Calculated properties

Compound & Symmetry & Functional & net magnetization [μB per atom] & experiment \\
\hline
hexagonal MnNiSi & - & r²SCAN & 0.00 & MnNiSi (Pnma): net moment 0.873 μB/atom \\
Ni1 Se1 Si1 & P2_13 & GGA-PBE & 0.00 & - \\